First-principles data

Within r²SCAN, BaIrLiO6Sr in P4/nmm, no. 129 is found to have a cell volume per atom of 12.6 A^3/atom. Within r²SCAN, AgAlCu in P4/nmm, no. 129 is found to have a cell volume per atom of 14.6 A^3/atom. Tl2WO4 in Pnma was studied in r²SCAN, where its ΔEf equals -1.75 eV per atom. In experiments on Tl2WO4 (phase not stated), the formation enthalpy is -1.716 eV/atom (298 K). Fe3Pd4 in C2/m, no. 12 was studied in r²SCAN, where its net magnetic moment μ equals 1.51 Bohr magnetons per atom. N4WZn3 in Pnma, no. 62 was studied in HSE06, where its calculated minimum direct band gap equals 3.66 eV, its bandgap calculated with spin–orbit coupling (SOC) equals 3.56 eV, its D_calc equals 7.13 g/cm^3 and its energy above the convex hull of competing phases equals 34 meV/atom. In the lab, N4WZn3 (Pmn21) shows a band gap of 4.0 eV (powder, diffuse reflectance). Al6B10Cd in P-6m2, no. 187 was studied in r²SCAN, where its ΔEf equals 0.00 eV per atom. Cs3Nb9Sb7 in Amm2 was studied in r2SCAN+rVV10, where its cell volume per atom equals 27.4 A^3/atom. CaO4Sb2 in P4_2/mbc, no. 135 was studied in r²SCAN, where its shear elastic modulus equals 15 GPa and its modulus of elasticity equals 39 GPa. Within HSE06, As2Mg2Sr in P6_3/mmc, no. 194 is found to have a calculated minimum direct band gap of 1.98 eV. As6HfO24Sc4Zn(116) surface in Cm, no. 8 was studied in r²SCAN (remark: may be polar), where its surface energy per unit area equals 0.92 J/m2. CdTe2Zn in Pna2_1, no. 33 was studied in HSE06, where its calculated bandgap equals 1.92 eV. NiRh2V5(112) surface in P-4m2, no. 115 was studied in r²SCAN, where its surface energy per unit area equals 2.78 J/m2.